Computed values

crystal	symmetry	system	experiment	theory	remark	theoretical min. direct gap [eV]
spinel MnFe2O4	Fd-3m	on the r2SCAN+U structure	-	r2SCANh	-	1.19
ordoñezite (zinc antimonate)	-	-	band gap 3.31 eV (single crystal, 295 K, UV-vis absorption edge)	PBE	-	0.58
M'-yttrium tantalate	-	r2SCAN-optimized structure	YTaO4 (C2/c): optical gap 5.0 eV (single crystal, absorption edge from Tauc plots of polarized transmittance)	G0W0@r2SCAN, plus r2SCAN's shift by spin-orbit coupling	-	6.71
zinc-blende beryllium selenide	F-43m	r2SCAN-optimized structure	smallest direct gap 5.5 eV (zincblende, direct gap at zone centre)	PBEsol-1/2	-	5.76
ZnB12O24H10	P21/c	-	-	PBE	-	5.83
chalcopyrite zinc silicon arsenide	I-42d	-	smallest direct gap 2.12 eV (chalcopyrite, 300 K, A transition, pseudodirect material)	HSE06	-	1.78
pyrochlore yttrium dititanate	-	r2SCAN-optimized structure	-	HSE06	-	4.51
Sn2ZnNa2S6	Fdd2	-	band gap 2.71 eV (orthorhombic)	HSEsol	-	2.84
K3CdB5O10	P21/c	-	-	PBE0	it relaxed far from the starting structure	6.26
CdSmCsSe3	Cmcm	-	band gap 2.45 eV (single crystal, (001) face)	vdW-DF-cx	4f levels left out	2.02
monoclinic GeP	C2/m	-	band gap 0.9 eV	r2SCAN0	-	2.69
ferruccite (sodium fluoroborate)	Cmcm	-	-	r2SCAN0	-	12.21